Calculated properties

formula & space group & case & method & remark & total magnetic moment per atom [μB/atom] & observed \\
\hline
cubic Au1 Co4 Lu1 & F$\bar{4}$3m, #216 & - & optB86b-vdW+SOC & - & 0.92 & - \\
cubic Co1 Fe1 Si1 Ta1 & F$\bar{4}$3m, #216 & - & DFT (LDA) & - & 0.50 & - \\
trigonal S2 Se2 Sn1 V1 & P$\bar{3}$m1, #164 & +2% (0001) biaxial strain, out-of-plane dimension fixed & HSE06+D3(BJ) & - & 0.17 & - \\
monoclinic Co2 Ni1 Ru2 & P2/m, #10 & -3% (001) biaxial strain, out-of-plane dimension fixed & DFT-PBEsol & - & 0.68 & - \\
rhombohedral Au1 F6 Fe1 & R$\bar{3}$, #148 & biaxially strained by +1.6% in the (10$\bar{1}$0) plane & PBEsol+SOC & - & 0.38 & - \\
trigonal ordered TaMoSe$_{2.5}$Te$_{1.5}$ & P3m1, #156 & - & mTASK & - & 0.16 & - \\
tetragonal Cu1 Pd5 Ti2 & I4/mmm, #139 & - & TASK & - & 0.16 & - \\
triclinic Cr2 Mn1 S4 & P$\bar{1}$, #2 & using the MnCr$_{2}$Se$_{4}$ cell parameters & DFT (r2SCAN) & doubtful & 0.00 & unstrained Cr2 Mn1 S4 (spinel, Fd-3m): saturation moment per atom 0.181 μB (4.2 K, at 10 kOe) \\
cubic Au1 Mn1 Pt6 & Fm$\bar{3}$m, #225 & - & SCAN+rVV10 & not the ground state & 0.64 & - \\
L12 Fe$_{3}$Ga & - & - & r²SCAN+SOC & - & 1.82 & - \\
trigonal Cl6 Cs1 Mo1 Na1 & P312, #149 & biaxially strained by -1.2% in the (0001) plane & hybrid DFT (HSE06) & - & 0.22 & - \\
tetragonal Fe8 Mo1 & I4/mmm, #139 & - & DFT (r2SCAN) & doubtful & 2.05 & - \\
MnGe & P6/mmm & on the lattice of MnSn & hybrid DFT (HSE06) & - & 2.08 & unstrained MnGe (cubic B20 (FeSi type), P213): saturation moment per atom 1 μB (ceramic, high-field magnetisation) \\
tetragonal Co4 Mn1 Mo3 & I4/mmm, #139 & - & DFT (r2SCAN) & doubtful & 0.14 & - \\
tetragonal ordered MnIn$_{0.5}$Ga$_{0.5}$ & P4/mmm, #123 & - & AM05 & - & 1.25 & - \\
tetragonal Ir2 Mn1 Ta1 & I$\bar{4}$m2, #119 & - & DFT (LDA) & not the ground state & 0.58 & - \\